DFT results

Crystal & Space group & Case & Method & Remark & Result & measured \\
\hline
ordered In0.5Al0.5Se & No. 140 & - & r²SCAN & - & volume 26.1 Å3/atom & - \\
spinel CuIn5S8 & - & - & r²SCAN+rVV10 & - & bulk modulus B 80 GPa & - \\
C2KNdO6 & No. 31 & - & HSE & 4f levels left out & calculated minimum direct band gap 6.50 eV; calculated band gap including spin-orbit coupling 6.30 eV & - \\
CaPdAlSi2 & I-4m2 & - & linear response in r²SCAN & - & electron-phonon coupling constant λ 0.28 & - \\
Cr5O14Sr5 & No. 8 & - & r²SCAN+U & - & volume 12.6 Å3/atom & - \\
AsNbO5 & No. 9 & - & r²SCAN & - & calculated energy gap 3.84 eV & - \\
Ca2O4Zr & No. 55 & - & r²SCAN & - & crystallographic density Dx 4.23 g/cm³; E_hull (compound itself excluded from the hull) -7 meV per atom; crystal binding energy relative to isolated atoms 6.52 eV/atom & - \\
Hg8Mg3Sr3 & No. 71 & - & r²SCAN & - & crystallographic density Dx 8.86 g/cm³; E_hull (compound itself excluded from the hull) 14 meV per atom; crystal binding energy relative to isolated atoms 1.44 eV/atom; density of states at the Fermi energy 0.44 per eV per atom & - \\
Mg2ZrN2 & P-3m1 & - & r²SCAN+rVV10 & - & G-modulus 63 GPa; Young's modulus E 161 GPa & - \\
GeMoO4 & No. 12 & temperature: 300 & HSE & - & four-phonon scattering fraction for heat-carrying phonons at room temperature (BTE, HSE06) 2.2 %; phonon mean free path at 50% cumulative lattice thermal conductivity at room temperature (BTE, HSE06) 53.4 nm & - \\
Al4FeMn & No. 123 & j: 0.3, double counting: fixed, bands: r2scan, kelvin: 600 & r²SCAN+DMFT at 600 K with J = 0.3 eV and a fixed double counting & - & sensitivity of the electrical resistivity to a factor-of-ten decrease in the assumed scattering rate 65 % & - \\
PON & Cc & - & r²SCAN+rVV10 & - & magnetization M 0.00 μB/atom & - \\
AgFSrTe & No. 129 & - & r²SCAN+rVV10 & - & magnetization M 0.00 μB/atom & - \\
AsFO6Ta2 & No. 74 & - & r²SCAN & - & heat of formation -2.40 eV/atom & - \\
O5UW & No. 17 & temperature: 300, mass of: W, mass: 48.0 & Boltzmann equation in r²SCAN, with W's mass set to 48 & - & r²SCAN BTE mode-averaged phonon linewidth normalized by frequency at room temperature with mass substitution on one element 1.68 %; wave-like tunneling fraction of the lattice thermal conductivity at room temperature from the Boltzmann transport equation in r2SCAN with the mass of one element altered 4.03 %; Γ_4ph/Γ_total of heat-carrying phonons at room temperature (r2SCAN, BTE, mass of one element changed) 8.5 %; mean free path Λ50 at which the normalized cumulative κ_lat reaches 0.5 (r²SCAN BTE, one element's mass modified, T = 300 K) 23.3 nm & - \\
CdBeO2 & I-42d & (103) surface & r²SCAN & - & E_surf 1.23 J/m² & - \\
AsCdP & No. 33 & - & r²SCAN with the gap of HSE06, with independent particles & - & extinction coefficient k of the film at 193 nm 2.38; thin-film refractive index (n) at λ = 193 nm 1.75 & - \\
Sr3SiO & Pnma & - & HSE & - & calculated energy gap 0.70 eV & band gap = 0.84 eV (powder, diffuse reflectance) \\
Sn2Te3 & No. 166 & - & Boltzmann equation in r²SCAN+rVV10 & without scattering by electrons; metallic, and in good metals electrons carry most of the heat; the lattice part leaves out scattering by electrons, so may be too high & max-to-min anisotropy ratio of the phonon thermal conductivity at room temperature from r²SCAN BTE calculations 2.94; lowest directional κL at room temperature (r2SCAN+vdW) 0.78 W/m-K; direction-averaged lattice contribution to the thermal conductivity at room temperature from Boltzmann transport theory at the r2SCAN level 1.79 W/m-K & - \\
Ga2AlTe3 & C2/m & - & HSE & - & volume 33.9 Å3/atom & - \\
Sc2AgSi2 & P4/mbm & - & r²SCAN+rVV10 & - & width of the hyperbolic energy window 0.00 eV; chroma C* 1; CIELAB L* 75; a* value 0.00; yellowness (b*) 1; lowest of the three principal plasma energies 3.52 eV & - \\
PSc2Sn & No. 194 & - & r²SCAN & - & bulk modulus B 81 GPa & - \\
alpha-NaO3V & - & - & HSE & - & calculated energy gap 4.87 eV & band gap = 3.1 eV (powder, 295 K, diffuse reflectance) \\
RhY2 & No. 62 & non-spin-polarized & r²SCAN & - & crystallographic density Dx 6.32 g/cm³; crystal binding energy relative to isolated atoms 5.19 eV/atom; density of states at the Fermi energy 0.942 per eV per atom & - \\